Computed values

alpha-quartz silica; HSE06; calculated smallest direct gap: 7.727 eV; vs observed: SiO2 (P42/mnm): optical gap = 8.75 eV (single crystal, 290 K, optical absorption threshold)
NaNCO (R3m), (11-20) surface, 5.2 Å film; LDA; mean distance to the nearest neighbour: 1.458 Å; distance between the film's outermost nuclei: 3.522 Å; shortest distance between two atoms: 1.183 Å
RbMnSb (P4/nmm), point defect H_i^0, 24-atom supercell, -1.5% in-plane biaxial strain, (001)-oriented in the ordered crystal's frame, pure-element reservoirs; MACE-MPA-0 (machine-learned potential) (remark: doubtful); defect formation energy: -0.05 eV
MgCdSe2 (P3m1), (11-20) surface plane, 8.6 Å slab; PBE+D3; calculated band gap: 2.06 eV
Mg3Zn4O7 (R3m), point defect V_Zn^0 (site 1 of 4), 42-atom host supercell, chemical potentials taken from the elemental phases; PW91 (remark: doubtful: it includes the strain energy of another functional's geometry); defect formation energy: 6.00 eV
Cu2InAlO4 (C2/m), (010) surface, 6.2 Å film; PBE; mean distance to the nearest neighbour: 1.885 Å; distance between the film's outermost nuclei: 4.812 Å; shortest distance between two atoms: 1.781 Å
SnGeSi (Pmm2), point defect In_Sn (site 3 of 4), doped with 25% indium; LAK; density of states within about 0.4 eV of the Fermi level: 0.097 states/eV per atom
CuAu-ordered InGaSb2, point defect V_In^0, 32-atom host supercell, chemical potentials taken from the elemental phases; LAK (remark: doubtful: it includes the strain energy of another functional's geometry); defect formation energy: 2.27 eV
ScCd3 (P63/mmc), (0001) surface plane, 7.2 Å slab; WC (remark: doubtful); density of states within about 0.2 eV of the Fermi level: 0.509 states/eV per atom
NiFe (C2/m), (100) surface plane, 8.3 Å slab; r2SCAN; net moment: 1.82 μB/atom
β-NaFeO2-type magnesium silicon nitride, (010) surface plane, 9.7 Å slab; HSE06@PBE; ionization energy: 6.42 eV
3R-molybdenum diselenide, nanosheet, layer count 2; HSE06@PBE; calculated band gap: 1.70 eV; vs observed: MoSe2 (3-layer polytype, R3m): optical gap = 1.51 eV (nanostructure, 2 layers, photoluminescence)
GeSi5 (P3m1), (11-20) surface plane, 5.8 Å thick hydrogen-passivated film; PBEsol; distance between the film's outermost nuclei other than H: 3.907 Å; shortest distance between two atoms other than H: 2.341 Å
gallium nitride (GaN) (R-3m), (11-20) surface plane, 4.7 Å slab; PBE+D3(BJ); calculated band gap: 0.00 eV; vs observed: bulk GaN (phase not stated): band gap = 3.4 eV (direct, approximate)
BaMn2Sb2 (I4/mmm); LDA; largest spin moment on one atom: 3.755 μB; vs observed: ordered moment = 3.83 μB (tetragonal ThCr2Si2-type, single crystal, for Mn, 6 K, single-crystal neutron diffraction)
BaPtSi3 (I4mm), point defect V_Pt^0, supercell size: 25 atoms; optB88-vdW; density of states within about 0.4 eV of the Fermi level: 0.322 states/eV per atom
tungsten tetraboride (WB4) (Immm), point defect H_i^0, in the tungsten-rich limit, using a cell of 40 atoms; PBEsol; defect formation energy: 1.26 eV
YSc2InN4 (R3m), point defect V_Y^0, supercell size: 32 atoms; optB88-vdW (remark: doubtful); net spin moment of the cell: 0.464 μB; largest spin moment on one atom: 0.181 μB
YNi2B2C (I4/mmm); PBE; energy of formation: -0.54 eV/atom
Sb4SeTe5 (C2/m); PET-MAD-S 1.6 (machine-learned potential) (remark: without LO-TO splitting); top optical phonon: 180 cm-1
SnSiGe4N8 (Pm); PBEsol; energy of formation: -0.20 eV/atom
TaNbO5 (Pm), point defect Mo_Ta, substitution level 1/4; PBEsol (remark: doubtful); substitution energy: 3.45 eV
Hg4SeS3 (P-43m); PBEsol; volume: 26.3 Å³/atom
Hg2SiO4 (Fddd), neutral O vacancy, 28-atom cell, from the pure elements; MACE-MPA-0+D3(BJ) (machine-learned potential); defect formation energy: 3.45 eV